At the DFT-PBEsol level, orthorhombic Si₂N₂O (Imm2) shows a mean atomic volume of 12 Å^3/atom. In the lab, Si2N2O (Cmc21) shows a volume of 11.76 Å³/atom (diffraction).